formula; space group; system; measured; functional; remark; result
Ta2TiC3; P-3m1, No. 164; -2.4% uniaxial strain along [0001]; -; GGA-PBEsol; -; density of electronic states g(E) within roughly 0.2 eV on either side of the Fermi level 0.310 states/eV per atom
TiFeH2; Cmmm, No. 65; -; -; GGA-PBE; -; "density of electronic states g(E) within roughly 0.2 eV on either side of the Fermi level 0.660 states/eV per atom; degree of spin polarisation around EF -8.68 %; largest atomic spin magnetic moment 0.543 Bohr magnetons"
NbReS2Se2; R3m, No. 160; +3% biaxial strain in the (0001) plane, other dimensions held; -; PBE+D3(BJ); doubtful: the average over energy may be far from the value at the Fermi level itself, and can even change the other way; density of electronic states g(E) within roughly 0.2 eV on either side of the Fermi level 0.661 states/eV per atom
Pd3Cu3Sb2; R-3m, No. 166; at 4 GPa; -; LAK; -; density of electronic states g(E) within roughly 0.2 eV on either side of the Fermi level 0.367 states/eV per atom
dinickel germanide; P63/mmc, No. 194; +2% biaxial strain in the (0001) plane; -; GGA-PBE; -; "density of electronic states g(E) within roughly 0.2 eV on either side of the Fermi level 0.646 states/eV per atom; energy relative to the unstrained structure 10.73 meV/atom; average in-plane stress (tensile positive) 7.282 GPa"
monostrontium ruthenate; Imma, No. 74; +1.5% biaxial strain in the (001) plane; unstrained SrRuO3 (Pnma): ordered moment 1.4 μB (for Ru, neutron powder diffraction); r²SCAN; -; "density of electronic states g(E) within roughly 0.2 eV on either side of the Fermi level 0.265 states/eV per atom; degree of spin polarisation around EF -98.96 %; largest atomic spin magnetic moment 1.145 Bohr magnetons"
alpha-elemental tantalum; -; -; -; PW91; -; "density of electronic states g(E) within roughly 0.2 eV on either side of the Fermi level 1.364 states/eV per atom; Fermi-surface average of vF 5.847 10⁵ m/s"
BaReO3; P63/mmc, No. 194; -; -; rSCAN; -; density of electronic states g(E) within roughly 0.2 eV on either side of the Fermi level 0.468 states/eV per atom
CaZn2NSb; Pmmm, No. 47; at 1.5 GPa; -; GGA-PBEsol; -; density of electronic states g(E) within roughly 0.2 eV on either side of the Fermi level 0.277 states/eV per atom
HfMoCP; P3m1, No. 156; -; -; GGA-PBE; -; "density of electronic states g(E) within roughly 0.2 eV on either side of the Fermi level 0.436 states/eV per atom; Fermi-surface average of vF 3.233 10⁵ m/s"
GeSe2; P-3m1; on the lattice of TiSe2; -; r²SCAN+rVV10; -; density of electronic states g(E) within roughly 0.2 eV on either side of the Fermi level 0.154 states/eV per atom
Au3Cu3Bi2; Amm2, No. 38; on the lattice of Au3Cu3Sn2; -; r²SCAN; -; density of electronic states g(E) within roughly 0.2 eV on either side of the Fermi level 0.302 states/eV per atom
VWS2Se2; -; 2D sheet; -; r²SCAN; doubtful: the average over energy may be far from the value at the Fermi level itself, and can even change the other way; density of electronic states g(E) within roughly 0.2 eV on either side of the Fermi level 0.432 states/eV per atom
Sb3N5; Imm2, No. 44; -; -; DFT-LDA; doubtful: it relaxed to a cell whose proportions differ from the given one's by over 8%; density of electronic states g(E) within roughly 0.2 eV on either side of the Fermi level 0.165 states/eV per atom
Zr5CN4; R-3m, No. 166; +0.8% biaxial strain in the (10-10) plane; -; GGA-PBEsol; -; "density of electronic states g(E) within roughly 0.2 eV on either side of the Fermi level 0.329 states/eV per atom; energy relative to the unstrained structure 2.233 meV/atom; average in-plane stress (tensile positive) 3.781 GPa"
AuGaSSe; Cm, No. 8; -1% biaxial strain in the (001) plane; -; PBE+D4; doubtful; density of electronic states g(E) within roughly 0.2 eV on either side of the Fermi level 0.135 states/eV per atom
ordered MoTaSe1.5Te2.5; -; 2D sheet, on the lattice of Mo2V2Se3Te5; -; r²SCAN; -; density of electronic states g(E) within roughly 0.2 eV on either side of the Fermi level 0.405 states/eV per atom
Pb5C4Ge; P3m1, No. 156; -; -; DFT-LDA; -; density of electronic states g(E) within roughly 0.2 eV on either side of the Fermi level 0.222 states/eV per atom
niccolite (nickel monoarsenide); -; -; -; r²SCAN+rVV10; -; "density of electronic states g(E) within roughly 0.2 eV on either side of the Fermi level 0.465 states/eV per atom; Fermi-surface average of vF 6.511 10⁵ m/s"
CoNiSi2; Pmc21, No. 26; at 6 GPa; -; GGA-PBE; -; density of electronic states g(E) within roughly 0.2 eV on either side of the Fermi level 0.331 states/eV per atom
B4NAsSb2; R3m; -; -; r²SCAN; -; density of electronic states g(E) within roughly 0.2 eV on either side of the Fermi level 0.082 states/eV per atom
TiWRu3Ni3; Pmm2, No. 25; +4.5% biaxial strain in the (100) plane; -; rSCAN; -; density of electronic states g(E) within roughly 0.2 eV on either side of the Fermi level 0.954 states/eV per atom
Cs2AuBiBr6; P4/mmm, No. 123; at 2 GPa; -; WC; doubtful; density of electronic states g(E) within roughly 0.2 eV on either side of the Fermi level 0.143 states/eV per atom
hexagonal niobium diboride; -; -; -; optB88-vdW; -; "density of electronic states g(E) within roughly 0.2 eV on either side of the Fermi level 0.348 states/eV per atom; Fermi-surface average of vF 8.030 10⁵ m/s; orientationally averaged unscreened plasma frequency 8.375 eV; ab-plane unscreened plasma frequency 8.279 eV; free-carrier plasma energy in the c direction 8.564 eV; orientation-averaged ρλ product 6.034 10⁻¹⁶ Ω m²"
ZrMoSiGe; P4/mmm, No. 123; -; -; PW91; -; density of electronic states g(E) within roughly 0.2 eV on either side of the Fermi level 0.687 states/eV per atom
VReS2Te2; P-6m2, No. 187; -; -; vdW-DF-C09; -; "density of electronic states g(E) within roughly 0.2 eV on either side of the Fermi level 0.662 states/eV per atom; degree of spin polarisation around EF -10.20 %; largest atomic spin magnetic moment 0.715 Bohr magnetons"
TiVSi4; Amm2, No. 38; -; -; DFT-LDA; -; density of electronic states g(E) within roughly 0.2 eV on either side of the Fermi level 0.503 states/eV per atom
AgCuAl2; Pmm2, No. 25; -; -; PBE+D4; -; "density of electronic states g(E) within roughly 0.2 eV on either side of the Fermi level 0.239 states/eV per atom; Fermi-surface average of vF 8.526 10⁵ m/s"
tetragonal dimolybdenum nitride; -; -1.5% biaxial strain in the (001) plane; -; WC; -; density of electronic states g(E) within roughly 0.2 eV on either side of the Fermi level 0.659 states/eV per atom
LiIrSc2; Fm-3m, No. 225; -; -; GGA-PBEsol; -; "density of electronic states g(E) within roughly 0.2 eV on either side of the Fermi level 0.622 states/eV per atom; Fermi-surface average of vF 4.036 10⁵ m/s"
HfNb3N4; R-3m; at 6 GPa; -; vdW-DF-cx; -; density of electronic states g(E) within roughly 0.2 eV on either side of the Fermi level 0.385 states/eV per atom
NbSe2; -; sheet, +3% uniaxial strain along a shortest lattice vector, other dimensions held; -; WC; -; density of electronic states g(E) within roughly 0.2 eV on either side of the Fermi level 0.690 states/eV per atom